Calculated properties

Task: estimate the BEEF-vdW result for AlGaSe3 in Cmc21, no. 36 (+1% uniaxial strain along [001]) (remark: doubtful: it relaxed to a cell whose proportions differ from the given one's by over 8%).
Answer: average electron effective mass 0.21 m₀

Task: estimate the MACE-MPA-0 (machine-learned potential) result for Cu6Co in C2/m, no. 12.
Answer: E_form 0.07 eV per atom

Q: What does LDA (VWN) give for USbTe in P4/nmm, no. 129?
A: The theoretical band gap is 0.00 eV.
Experimentally, it has a band gap of 0 eV (a metal, no gap).

Q: What does SCAN+rVV10 give for ReMoNb2Se8 in P3m1, no. 156?
A: The volume is 21.4 A^3/atom.

Task: estimate the SG4 result for Ba4SbTe2I in I4/mmm, no. 139.
Answer: E_form -1.57 eV per atom

Task: estimate the HSE06 hybrid DFT result for Ti4O5 in I4/m (-2% biaxial strain in the (001) plane).
Answer: strain energy 13.28 meV per atom and ⟨σ∥⟩ (tension positive) -11.47 GPa

Task: estimate the HSE06+D3(BJ) result for Bi3SbSTe5 in R3m, no. 160.
Answer: theoretical band gap 0.80 eV

Task: estimate the r2SCAN+rVV10 result for Cs2PbTe2 in Ibam (-2.4% biaxial strain in the (001) plane).
Answer: theoretical direct band gap 1.920 eV

Task: estimate the BEEF-vdW result for Ge3SeTe2 in Pmmn (+2.4% uniaxial strain along [100]).
Answer: volume 28.4 A^3/atom

Q: What does r2SCAN meta-GGA give for cubic NbSrO3 (at 15 GPa)?
A: The D(E) averaged from about 0.2 eV below to about 0.2 eV above EF is 0.217 states/eV per atom.

Task: estimate the DFT (PBEsol) result for Ta2SnO6 in C2/m (-2.4% biaxial strain in the (001) plane, other dimensions held).
Answer: hole eff. mass (directional harmonic avg.) 1.564 m₀, strain energy 16.38 meV per atom and ⟨σ∥⟩ (tension positive) -7.448 GPa

Q: What does HSE06 hybrid DFT give for FeIn2BiO6 in R3, no. 146 (remark: not the ground state)?
A: The E_form is -1.43 eV per atom.

Task: estimate the PBEsol+DMFT result for CrFe3Te4 in P-43m.
Answer: maximum dynamically screened moment of a d shell in the paramagnetic state 2.146 Bohr magnetons and maximum instantaneous local moment of a d shell 2.577 Bohr magnetons

Q: What does r2SCAN meta-GGA give for Mn3HgS2Se2 in R3m?
A: The largest local magnetic moment (spin contribution) is 4.485 Bohr magnetons.

Q: What does SCAN+rVV10 give for OsCrNb4B4 in P4/m, no. 83 (remark: doubtful: it includes the strain energy of another functional's geometry)?
A: The E_form is -0.65 eV per atom.

Q: What does DFT-LDA give for CoIr3 in Imm2, no. 44 (spins 120° spiral)?
A: The theoretical band gap is 0.00 eV.

Task: estimate the TM result for CrPt5 in P4/mmm.
Answer: net magnetization 0.16 μ_B/atom

Q: What does HSE06@PBE give for SrKCO3F in P-6m2, no. 187 (-2% biaxial strain in the (0001) plane)?
A: The theoretical direct band gap is 6.064 eV.
When unstrained SrKCO3F (P-6m2) is measured, the optical gap is 6.36 eV (single crystal, UV transmission cut-off wavelength).

Q: What does HSE06 hybrid DFT give for RuFeNa2Se6 in R-3, no. 148 (remark: doubtful)?
A: The net magnetization is 0.27 μ_B/atom.

Task: estimate the r2SCAN meta-GGA result for ordered Zn0.5Hg0.5SnSe2 in P2/m, no. 10.
Answer: D(E) averaged from about 0.2 eV below to about 0.2 eV above EF 0.252 states/eV per atom

Task: estimate the mTASK result for Cu2Ag2Co in I4/mmm, no. 139 (-1% biaxial strain in the (001) plane).
Answer: net magnetization 0.38 μ_B/atom

Q: What does r2SCAN meta-GGA give for VWSi4C6 in P3m1, no. 156?
A: The ρ_calc is 5.289 g cm⁻³, the mean NN distance is 1.902 Å, the a-axis lattice constant is 3.092 Å, the c-axis length is 15.89 Å and the avg. NN distance at the V site (4 neighbors) is 1.960 Å.

Task: estimate the PBEsol+DMFT result for TiSc2O in P63/mmc, no. 194 (+1% biaxial strain in the (0001) plane).
Answer: maximum dynamically screened moment of a d shell in the paramagnetic state 0.210 Bohr magnetons, maximum instantaneous local moment of a d shell 1.684 Bohr magnetons and quasiparticle mass renormalization 1.116

Q: What does PET-OMat-S (machine-learned potential) give for Cu4NiSr in P-6m2, no. 187?
A: The volume is 15.6 A^3/atom.